- InPd3, thin film exposing the (100) face, approximately 8 Å in thickness, {110}-oriented in the parent tetragonal frame, thallium in place of the outermost indium: PW91 density of states within about 0.2 eV of the Fermi energy 0.594 states/eV per atom
- BiSI (Pnma), (010) surface, 4.2 Å film: PW91 electron affinity 4.51 eV [observed: BiSI (Pnma): electron affinity = 4.3 eV (film, nanostructure, UPS ionisation energy minus optical gap)]
- PtSe2, sheet: DFT-PBEsol lattice parameter a 3.701 angstrom, mean nearest-neighbor separation 2.499 angstrom, geometric thickness (center to center of the outermost atoms) 2.592 angstrom, Se–neighbour distance averaged over the 3 closest atoms 2.499 angstrom
- PbZnO2 (P4mm), sheet, 2 layers: DFT-PBE (remark: doubtful) electron affinity 3.23 eV
- Sb4SnGe7 (P2): DFT-PBEsol density of states within about 0.4 eV of the Fermi energy 0.447 states/eV per atom
- MoP (P3m1), neutral interstitial boron atom, 36-atom cell, P-rich growth conditions: PET-OMat-S (machine-learned potential) defect formation enthalpy ΔHf 2.39 eV
- Ge2SbAsTe5 (P3m1), neutral tellurium vacancy (next to 3 As), 36-atom simulation cell, with respect to the elemental phases: MACE-MPA-0 (machine-learned potential) (remark: doubtful: it includes the strain energy of another functional's geometry) defect formation enthalpy ΔHf 1.12 eV
- Ga4P2AsSb (11-20) (R3m), 4.0 Å thin film: DFT-PBEsol surface energy 0.52 J/m^2
- TiSTe (P3m1), 2D form, 1-layer: rVV10 cleavage energy 0.41 J/m^2
- L12 MnNi3 (111), 4.0 Å thin film: PET-OMat-S (machine-learned potential) surface energy 2.01 J/m^2
- Sc5AlN6 (P31m): DFT-PBEsol CBM effective mass 0.43 m_e
- ε-GaTe (P-6m2), 2D form, number of layers: 3: rev-vdW-DF2 mean nearest-neighbor separation 2.571 angstrom, geometric thickness (center to center of the outermost atoms) 21.80 angstrom, average interlayer spacing 8.400 angstrom
- D022 Al3Hf, indium dopant on an aluminum site (site 1 of 2), sublattice concentration 1/27: DFT-PBE density of states within about 0.4 eV of the Fermi energy 0.336 states/eV per atom
- Si4GeC3 (P-43m): DFT-PBE average volume per atom 12.9 A^3/atom
- stishovite (SiO2) (P42/mnm), (110) surface, 12.0 Å film: HSE06@PBE computed electronic band gap 5.91 eV [observed: bulk SiO2 (P42/mnm): optical gap = 8.75 eV (single crystal, 290 K, optical absorption threshold)]
- BiZn (010) (Pbca), 4.1 Å thin film: MACE-MPA-0 (machine-learned potential) surface energy 0.22 J/m^2
- antifluorite Li2S (Fm-3m), neutral interstitial hydrogen atom, simulation box of 48 atoms: rSCAN (remark: doubtful: differences from other cells or methods may come from unequal k-meshes, smearings or other settings) largest local magnetic moment (spin contribution) 0.215 μB
- HgTe (F-43m): PBE+D4 (remark: doubtful) Hill shear modulus 9.38 GPa, E_Hill 26.09 GPa, C11 46.34 GPa, C12 36.87 GPa, C44 14.77 GPa, Poisson's ratio (Hill) 0.391 [observed: shear modulus = 14.7 GPa, Young's modulus = 39.4 GPa (290 K, Hill average from single-crystal stiffnesses), C11 = 53.6 GPa (zinc blende, 300 K), C12 = 38.1 GPa (zincblende, 290 K), C44 = 20.4 GPa (single crystal, 290 K), Poisson's ratio = 0.344 (isotropic average of measured elastic constants)]
- MoTe2 (P21/m), sheet, 2 layers: PBE+D3(BJ) WF 4.43 eV [observed: MoTe2 (1T' (monoclinic), P21/m): work function = 4.5 eV (film, UPS)]
- Co2GeSi (100) (P21), 4.5 Å thin film: DFT-PBE surface energy 1.40 J/m^2
- AlNi (R-3m): DFT-PBE lattice parameter a 2.731 angstrom, unit-cell parameter c 11.71 angstrom
- Zn3InAlO6 (R3m), Cl substituting for O (site 3 of 6), 16.7% Cl: PBE+D3(BJ) computed widest band gap in the vicinity of the Fermi level 0.463 eV, computed highest occupied to lowest unoccupied eigenvalue gap 0.000 eV
- AlMgSi4 (P2/m): DFT-PBE average volume per atom 18.8 A^3/atom
- SnZrS2Se2 (P2/m), 2D form, number of layers: 2: DFT (LDA) WF 6.32 eV